DFT results

C6H8N2O3 in C2/c, at 1.5 GPa
functional: LDA
remark: doubtful
CBM effective mass: 3.89 m_e

Bi3SbV4O16 in P2
functional: r²SCAN
remark: doubtful: two programs disagree under PBEsol
hole eff. mass (directional harmonic avg.): 1.360 m_e

WFe<sub>2</sub>Pt in I-4m2, tetragonal
functional: PBEsol
volume: 12.9 Å3/atom

InB<sub>3</sub>N<sub>4</sub> in Amm2, orthorhombic, -0.75% biaxial strain in the (010) plane
functional: TPSS
volume: 9.9 Å3/atom

Sr<sub>2</sub>TeI<sub>2</sub> in P-3m1, trigonal
functional: r2SCAN+rVV10
strong-absorption edge at α = 10 × 10⁴ cm⁻¹: 3.669 eV
spectral reflectance at 589 nm: 13.94 %
RI at 589 nm: 2.192
extinction coefficient k at 589 nm: 0.000
RI at 193 nm: 2.233
extinction coefficient k at 193 nm: 1.699

Pb<sub>3</sub>S<sub>2</sub>Te in P-3m1, trigonal, P3m1 order with 33% unlike pairs
functional: HSE06
formation energy per atom: -0.50 eV per atom

HfPd<sub>6</sub>Al in Cmmm, orthorhombic, Cmmm order
functional: PET-MAD-S 1.6 (machine-learned potential)
transverse acoustic velocity v<sub>T</sub> in polycrystalline form: 2.469 km/s
Debye temperature from elastic constants: 331.7 K

LiYBr<sub>4</sub> in P2/m, monoclinic
functional: HSE06+D3
theoretical band gap: 4.32 eV

Ca<sub>4</sub>ZnO<sub>5</sub> in I4, tetragonal, +1.5% biaxial strain in the (001) plane
functional: r²SCAN
elastic strain energy: 4.387 meV atom⁻¹
average in-plane stress (σ<sub>xx</sub> + σ<sub>yy</sub>)/2 (tensile > 0): 3.677 GPa

PtZr<sub>3</sub>S<sub>6</sub>Se<sub>2</sub> in R-3m, rhombohedral
functional: PBEsol
bulk modulus B<sub>0</sub>: 41 GPa

Nb<sub>6</sub>InSn in Pm-3, cubic
functional: r2SCAN+rVV10
remark: doubtful: it includes the strain energy of another functional's geometry
formation energy per atom: -0.15 eV per atom

W<sub>2</sub>Co<sub>2</sub>NiRh in C2, monoclinic
functional: HSE06
theoretical band gap: 0.00 eV

TaV<sub>4</sub>Mo in Cmmm, orthorhombic
functional: HSE06
volume: 14.3 Å3/atom

AuSn in P21/m
functional: WC
theoretical band gap: 0.00 eV
expt.: AuSn (B8_1, P63/mmc): band gap = 0 eV (a metal, no gap)

LaTaN2O in Fmmm, started as Fmmm
functional: WC
theoretical minimum vertical band gap: 0.768 eV
expt.: LaTaN2O (alloy, Imma): band gap = 2.0 eV (optical measurement)

RuPt3 in P4/nmm, at 5 GPa
functional: BEEF-vdW
volume: 15.1 Å3/atom

La2RuTiO6 in P4/mmm
functional: PBEsol
remark: without LO-TO splitting
top zone-centre optical mode: 783 cm-1

Pt5Zn3 in R-3m, on the lattice of Pt5Au3
functional: r²SCAN
remark: doubtful
DOS near E<sub>F</sub> (about ±0.2 eV): 0.443 states/eV per atom

Hg<sub>3</sub>ZnSe<sub>2</sub>Te<sub>2</sub> in R3m, rhombohedral
functional: Stillinger-Weber (force field)
bulk modulus B<sub>0</sub>: 49 GPa

LiTiRhSn in F-43m
functional: LDA
remark: doubtful
hole eff. mass (directional harmonic avg.): 1.087 m_e

Ti<sub>2</sub>Al<sub>2</sub>C<sub>3</sub> in C2/m, monoclinic, +2.25% shear strain between [001] and [010]
functional: MS-PBEl
theoretical band gap: 0.00 eV

lithium disulfide in P6<sub>3</sub>/mmc, hexagonal, +1.5% biaxial strain in the (0001) plane
functional: MS-PBEl
CBM effective mass: 0.58 m_e

MgAs<sub>2</sub> in Cmce, orthorhombic, on the lattice of MgP2
functional: r²SCAN
average nearest-neighbor distance ⟨d<sub>NN</sub>⟩: 2.453 Å
mean distance d<sub>avg</sub> of the 2 nearest atoms from the As site: 2.363 Å

Ta<sub>2</sub>Co<sub>3</sub>NiSi<sub>6</sub> in R3m, rhombohedral
functional: MACE-MPA-0 (machine-learned potential)
bulk modulus B<sub>0</sub>: 181 GPa

Pb<sub>3</sub>Be<sub>3</sub>S<sub>2</sub>Se<sub>4</sub> in Cm, monoclinic, +1.5% uniaxial strain along [010]
functional: PBEsol
remark: doubtful
CBM effective mass: 0.75 m_e

AuSb<sub>3</sub>O<sub>6</sub> in P2/m, monoclinic, at 15 GPa
functional: PBEsol
CBM effective mass: 1.77 m_e

Ba<sub>2</sub>SrCaSe<sub>3</sub>S in C2/m, monoclinic, C2/m order with 50% unlike pairs
functional: SevenNet-l3i5 (machine-learned potential)
isotropic shear modulus μ (Hill approximation): 20.11 GPa
Young's modulus E in the Hill approximation: 51.72 GPa
max. Γ phonon freq. (computed cell): 180.7 cm-1
energy relative to the Pm ordering: 9.013 meV atom⁻¹
Poisson's ratio (Hill): 0.286
longitudinal sound velocity v<sub>l</sub> (polycrystalline): 3.936 km/s

CsRbPdSe<sub>2</sub> in C2/m, monoclinic, C2/m order with 43% unlike pairs
functional: r²SCAN
formation energy per atom: -1.05 eV per atom

CsInHgSe2 in Cmme
functional: GAM
remark: doubtful: it includes the strain energy of another functional's geometry
formation energy per atom: -0.25 eV per atom

Fe3MnNi12 in P4/mmm
functional: r²SCAN
c<sub>13</sub>: 161.4 GPa
c<sub>33</sub>: 291.8 GPa
c<sub>44</sub>: 149.9 GPa
largest single-site spin moment (m<sub>max</sub>): 3.662 μ_B
Poisson's ratio (Hill): 0.277
longitudinal sound velocity v<sub>l</sub> (polycrystalline): 6.289 km/s

MnCo5Ga6 in Cmmm
functional: r²SCAN
total magnetic moment per atom: 0.55 Bohr magnetons per atom

Nb<sub>3</sub>Ru<sub>5</sub>Ni<sub>4</sub> in Pmmm, orthorhombic
functional: AM05
theoretical band gap: 0.00 eV